First-principles data

CuCl2 (Fm-3m, No. 225) was studied in r²SCAN+D3(BJ) (remark: doubtful: it includes the strain energy of another functional's geometry), where its energy relative to the P4/mmm structure equals 224.7 meV/atom. Li4Fe3CoO8 (R-3m) was studied in PET-OMat-S (machine-learned potential), where its volume equals 9.1 Å³ per atom. Within GGA-PBE, MnSi2 (I4/mmm) is found to have a volume of 11.8 Å³ per atom. Within GGA-PBE, Ta6AlSb (Pm-3, No. 200) is found to have a formation energy of -0.10 eV per atom. WSe3 (P4/ncc) (-2% biaxial strain in the (001) plane) was studied in PBE+D3(BJ), where its computed smallest direct gap equals 0.334 eV. W2MoGe3Si3 (I4mm) (+2% biaxial strain in the (001) plane) was studied in revTPSS, where its energy relative to the unstrained cell equals 16.48 meV/atom and its mean in-plane stress, positive in tension equals 9.129 GPa. Within SCAN, Au2In2SnSb (P-4m2, No. 115) is found to have a density of states within about 0.2 eV of the Fermi level of 0.368 states/eV per atom. Mn6CuZnN2 (P4/mmm, No. 123) was studied in SevenNet-0 (machine-learned potential), where its volume equals 11.1 Å³ per atom. In experiments on GaAs (F-43m), the shear modulus is 46.6 GPa. In experiments on GaAs (zincblende, F-43m), the Young's modulus is 120.4 GPa (isotropic polycrystal average). Within r²SCAN, WZ GaAs is found to have a shear modulus (Hill average) of 46.40 GPa, a Young's modulus (Hill average) of 115.1 GPa and an energy relative to the zinc blende structure of 12.17 meV/atom. InGaS2 (P-6m2, No. 187) (P = 2 GPa) was studied in PBE+D3(BJ) (remark: doubtful), where its mean electronic relative permittivity equals 7.264. Within GGA-PBEsol, TiSiO4 (P2, No. 3) is found to have a formation energy of -2.93 eV per atom. Within GGA-PBEsol, BaCrSb2 (I4/mmm) (-0.8% uniaxial strain along [001]) is found to have a density of states within about 0.2 eV of the Fermi level of 0.759 states/eV per atom, a largest spin moment on one atom of 3.094 μB, an energy relative to the unstrained cell of 0.254 meV/atom and a uniaxial stress, positive in tension of -0.286 GPa. Ti6AlN7 (C2/m, No. 12) was studied in GGA-PBE, where its formation energy equals -1.60 eV per atom. Sb3Ga2P4As (R3m) was studied in PET-MAD-S 1.6 (machine-learned potential), where its formation energy equals 0.03 eV per atom. As measured, unstrained InGaO3 (P63/mmc) has a volume of 11.42 Å³/atom (diffraction). InGaO3 (Cm, No. 8) (ε_[001] = +3%, uniaxial) was studied in GGA-PBEsol, where its volume equals 12.0 Å³ per atom. Zn4S3Te (Cm, No. 8) (P = 6 GPa) was studied in GGA-PBE, where its volume equals 20.6 Å³ per atom.